DFT results

orthorhombic Au₂PbSb₂ (space group Cmcm) by optB88-vdW => average volume per atom 33.1 A^3/atom
trigonal Cd₅MgSe₃Te₃ (space group P3m1), uniaxial [0001] strain of +1% by HSE06@PBE => calculated VBM–CBM gap 1.00 eV
rhombohedral SSbScTe₂ (space group R3m) by PBE+D3(BJ) => heat of formation -0.88 eV per atom
antifluorite sodium selenide, uniaxial [001] strain of +1% by MS2 => average volume per atom 25.9 A^3/atom [observed: unstrained Na2Se (Fm-3m): volume = 26.31 Å³/atom (diffraction)]
tetragonal As₂Ga₃Sb (space group I-4m2) by r2SCAN => heat of formation -0.34 eV per atom
orthorhombic Pd₃Ta (space group Fmmm), at the lattice parameters of VPd₃ by PBE => calculated VBM–CBM gap 0.00 eV
NiAs-type SnCu (space group P63/mmc) by PBEsol => D(E) averaged from about 0.2 eV below to about 0.2 eV above E_F 0.312 states/eV per atom, average band velocity magnitude at E_F 11.52 10⁵ m/s
tetragonal CsMn₂P₂ (space group I4/mmm), moments aligned ferromagnetically by WC => calculated VBM–CBM gap 0.00 eV